Simulation summary

- GaAl4P4As in I-4: r2SCAN+D3(BJ) (remark: doubtful: it includes the strain energy of another functional's geometry) heat of formation -0.66 eV per atom
- Ni2PdIn2 in P3m1: DFT-r2SCAN bulk modulus B<sub>0</sub> 124 GPa
- TaAl8 in I4/mmm: optPBE-vdW density of states N(E) averaged over approximately E<sub>F</sub> ± 0.2 eV 0.584 states/eV per atom
- Ba<sub>3</sub>Ge<sub>2</sub>Zn<sub>2</sub> in Immm, No. 71: DFT-r2SCAN density of states N(E) averaged over approximately E<sub>F</sub> ± 0.2 eV 0.469 states/eV per atom, G<sub>Hill</sub> 17.77 GPa, Young's modulus E in the Hill approximation 45.36 GPa, isotropic Poisson ratio (VRH) 0.276, longitudinal wave velocity of the polycrystalline aggregate 3.304 km/s, transverse sound velocity v<sub>t</sub> of the polycrystalline aggregate 1.837 km/s
- AlIrU in P-62m, No. 189: DFT-PBEsol net spin moment 0.52 Bohr magnetons per atom; vs experiment: saturation moment per atom = 0.32 μB (magnetization)
- CaCoNiPb<sub>2</sub> in P4<sub>2</sub>/mmc, No. 131: DFT-PBEsol net spin moment 0.22 Bohr magnetons per atom
- CdI2-type SiS2 in P-3m1, +2.25% shear strain between [0001] and [1-100]: PET-MAD-S 1.6+D3(BJ) (machine-learned potential) strain energy 0.327 meV per atom, τ<sub>shear</sub> 0.216 GPa
- AsGaInP in Pmn2<sub>1</sub>, No. 31: MACE-MPA-0 (machine-learned potential) heat of formation -0.31 eV per atom
- VSnPtSe6 in Cm, spins alternating (001) planes: r2SCAN+D3(BJ) (remark: doubtful: it includes the strain energy of another functional's geometry) energy difference E − E<sub>FM</sub> (reference initialized as FM) 14.64 meV per V atom
- C<sub>7</sub>H<sub>13</sub>Cl<sub>2</sub>N in P2<sub>1</sub>2<sub>1</sub>2<sub>1</sub>, No. 19, at a pressure of 0.5 GPa: PBEsol+D3 atomic volume 8.4 Å^3/atom; vs experiment: C7H13Cl2N (P212121) at ambient pressure: volume = 9.96 Å³/atom (293 K, diffraction)
- HfSSe in Pm, No. 6: HSEsol calculated minimum direct band gap 1.189 eV
- O<sub>3</sub>SnTi in R-3c, No. 167: DFT-r2SCAN directionally averaged hole effective mass (harmonic mean) 0.440 m_0, median photon energy of the optical transitions 4.967 eV
- FeLi<sub>4</sub>P<sub>2</sub> in Immm, No. 71: DFT-r2SCAN density of states N(E) averaged over approximately E<sub>F</sub> ± 0.2 eV 0.531 states/eV per atom, spin polarization near E<sub>F</sub> -49.82 %, largest atomic spin magnetic moment 3.162 μB, m<sub>L</sub> (most magnetic element) 0.061 μB
- Bi<sub>2</sub>GaMgMn<sub>4</sub>Pd<sub>8</sub> in C2/m, No. 12: DFT-PBEsol Ga-site bond length averaged over the 8 nearest neighbours 2.617 Å
- Bi2YS4I in C2/m: PET-MAD-S 1.6 (machine-learned potential) (remark: doubtful: it relaxed to a cell whose proportions differ from the given one's by over 8%; without LO-TO splitting) ω<sub>max</sub>(Γ) 285 cm-1
- α-quartz GeO2 in P3121, -0.75% uniaxial strain along [1-100]: HSE06+BSE electron–hole binding energy of the lowest direct excitonic state 0.757 eV, n(589 nm) with excitonic effects 1.776; vs experiment: unstrained GeO2 (quartz, P3121): refractive index = 1.735
- Br<sub>2</sub>Cl<sub>4</sub>CsIrRb in I-4m2, No. 119: DFT-PBEsol (remark: without LO-TO splitting) ω<sub>max</sub>(Γ) 325 cm-1
- Pb3CdSe4 in Amm2, at 2 GPa: GW (G₀W₀@HSE06) onset energy of strong light absorption (abs. coeff. 10/μm) 1.951 eV, reflectance at 589 nm 46.77 %, optical constant n at 589 nm 5.175, optical constant n at 193 nm 1.183, k (193 nm) 1.972
- rock-salt HgSe, at a pressure of 3 GPa: rSCAN density of states N(E) averaged over approximately E<sub>F</sub> ± 0.2 eV 0.461 states/eV per atom, mean magnitude of the group velocity on the Fermi surface 6.241 10⁵ m/s
- Au<sub>2</sub>Cu<sub>7</sub> in P-31m, No. 162: HSE12s calculated bandgap 0.00 eV
- AuBi in P2<sub>1</sub>/m, No. 11: WC density of states N(E) averaged over approximately E<sub>F</sub> ± 0.2 eV 0.386 states/eV per atom, mean magnitude of the group velocity on the Fermi surface 10.08 10⁵ m/s
- Be<sub>2</sub>HgSe<sub>3</sub>TeZn in Cm, No. 8, +1.6% biaxial strain parallel to (001): DFT-r2SCAN calculated bandgap 0.90 eV
- VCo6Ge in P4/mmm, -1.5% biaxial strain in the (001) plane, other dimensions held: PET-OMat-S (machine-learned potential) strain energy 5.917 meV per atom, average in-plane normal stress (+ tensile, − compressive) -5.879 GPa
- Ag<sub>9</sub>NiTa<sub>2</sub> in P4/mmm, No. 123: DFT-r2SCAN spin polarization near E<sub>F</sub> 14.14 %, largest atomic spin magnetic moment 1.410 μB
- FeO<sub>6</sub>Sr<sub>2</sub>Zn in Fm-3m, No. 225, at a pressure of 9 GPa: DFT-PBEsol net spin moment 0.40 Bohr magnetons per atom
- Co<sub>2</sub>Fe<sub>7</sub>Mn<sub>3</sub>Pd<sub>2</sub> in P4mm, No. 99, fixed Mn<sub>3</sub>Fe<sub>7</sub>Pt<sub>2</sub>Pd<sub>2</sub> cell: HISS net spin moment 2.66 Bohr magnetons per atom
- Li<sub>4</sub>MnPd<sub>5</sub> in P4/mmm, No. 123: SevenNet-l3i5 (machine-learned potential) (remark: not the ground state) elastic stiffness coefficient c<sub>44</sub> 56.15 GPa, isotropic Poisson ratio (VRH) 0.342, longitudinal wave velocity of the polycrystalline aggregate 4.120 km/s, transverse sound velocity v<sub>t</sub> of the polycrystalline aggregate 2.018 km/s, θ<sub>D</sub> from elastic constants 281.6 K
- ReCo2Si in Fm-3m: DFT-r2SCAN (remark: doubtful) atomic volume 12.1 Å^3/atom
- BiInSn in P-43m, No. 215: DFT-PBEsol heat of formation 0.12 eV per atom
- Cu<sub>2</sub>Te<sub>3</sub>Ti in P2<sub>1</sub>/m, No. 11: HSE06+D3(BJ) calculated minimum direct band gap 0.375 eV
- Al<sub>2</sub>CIn in P6<sub>3</sub>/mmc, No. 194: r2SCAN+rVV10 atomic volume 14.6 Å^3/atom
- AsC<sub>2</sub>SeY<sub>4</sub> in P2/m, No. 10: DFT (LDA) heat of formation -1.01 eV per atom